Computed values

compound  symmetry  case  method  remark  magnetic moment per atom [μB per atom]  expt.
GdZn3  Pmmm, no. 47  -  GGA-PBE  not the ground state  1.95  -
beta-manganese pyrovanadate  C2/m, no. 12  +3% (100) biaxial strain, out-of-plane dimension fixed  B3LYP  -  0.91  -
potassium chromite  C2/m, no. 12  -  LDA+U  -  0.00  -
Ca2FeO3Cl  -  two-dimensional crystal, isotropic in-plane strain of +2%  GGA-PBEsol  -  0.63  -
BaCoSO  Cmcm  -1% biaxial strain in the (100) plane  PBEsol+U  -  0.75  -
Na2VMn2O7  P-1, no. 2  -  PBE+U  -  0.58  -
Sr2RuNbO6  C2/m  -1.6% biaxial strain in the (001) plane  GGA-PBEsol  -  0.10  -
FeCo3PdNi3  P-4m2, no. 115  +2.4% strain applied along the [001] axis  r²SCAN+rVV10  -  1.34  -
Ti2NbVO8  Immm, no. 71  -  GGA-PBEsol  -  0.17  -
sodium manganese dioxide  P-1, no. 2  pressure: 4.5 GPa  r²SCAN+rVV10  -  0.00  -
Mn2OF3  Imma  -  PBE+U  -  1.50  -
Na2V2O5F2  C2/c  -  r²SCAN  -  0.00  -
V6Zn2CSe  P4/mmm, no. 123  -  GGA-PBEsol  -  0.23  -
Fe2GaO4  Imma, no. 74  -  WC  -  0.07  Fe2GaO4 (spinel, Fd-3m): saturation moment per atom = 0.679 μB (quenched)
quaternary Heusler MnCoNiSn  F-43m, no. 216  -  rVV10  -  1.25  saturation moment per atom = 1.2 μB (5 K, magnetisation isotherm to 50 kOe)
Ni2AlFe  P4/mmm, no. 123  -  GGA-PBEsol  -  0.85  -
Fe3AsO7  R3m, no. 160  -  PBE+U  -  0.00  -
Ba2NiMoSe6  Fm-3m, no. 225  pressure: 3 GPa  GGA-PBE  doubtful  0.14  -
MnMoN2  P-6m2  -  GGA-PBEsol  -  0.00  -
PtFeNiAl  F-43m, no. 216  -  LDA  -  0.80  -
KTiOSe  Pmm2  on the lattice of RbTiOSe  vdW-DF2  -  0.25  -
D03 Fe3Ga  Fm-3m, no. 225  -  GGA-PBE  -  1.54  -
Fe3Sb  Pm-3m, no. 221  -  GGA-PBE  doubtful  2.00  -
CoTiF6  Fm-3m, no. 225  -  r²SCAN+rVV10  not the ground state  0.38  -
K2SrNiN6O12  Fm-3, no. 202  -  AM05  -  0.09  -
TiBiSc2O6  R3, no. 146  in the unit cell of TiBiFe2O6  GGA-PBEsol  -  0.09  -
rhombohedral FeF3  R-3c  -  PBEsol+U  -  0.00  -
GdYO2  R3m, no. 160  +1% isotropic strain within the (0001) plane  GGA-PBE  -  2.12  -
β-MnO2  P42/mnm  -1% biaxial strain in the (001) plane  LDA+U  -  0.00  -
Fe2Si  P63/mmc  at 6 GPa  GGA-PBEsol  -  1.00  -
Eu2CoIn8  P4/mmm, no. 123  -  PBE+U  -  0.00  -
Mn2CoCuSb2  R3m  -  LDA  -  1.33  -